HSE06 gives tin(II) selenide (SnSe) in I4/m (+1.6% biaxial strain in the (001) plane, other dimensions held) a theoretical smallest direct gap of 1.843 eV. In experiments on unstrained SnSe (orthorhombic layered Pmcn, Pnma), the smallest direct gap is 1.05 eV (300 K, polarised white-light reflection/transmission).

PBEsol0 gives BaSrSnS4 in P21/m a theoretical smallest direct gap of 4.015 eV.